Pb2GeS4 (P21/c): theory against experiment

### Volume
| source | value | notes |
|---|---|---|
| expt. | 25.22 Å³/atom | diffraction |
| r2SCAN+rVV10 | 25.51 Å³/atom | calculated |
| DFT-r2SCAN | 26.57 Å³/atom | calculated |

### Band gap
| source | value | notes |
|---|---|---|
| expt. | 2.29 eV | α, monoclinic |
| DFT-HSE06 | 2.66 eV | calculated |
| DFT-r2SCAN | 2.35 eV | calculated |
| an optimally tuned hybrid with spin-orbit coupling | 2.73 eV | calculated |
| r2SCAN+rVV10 | 2.18 eV | calculated |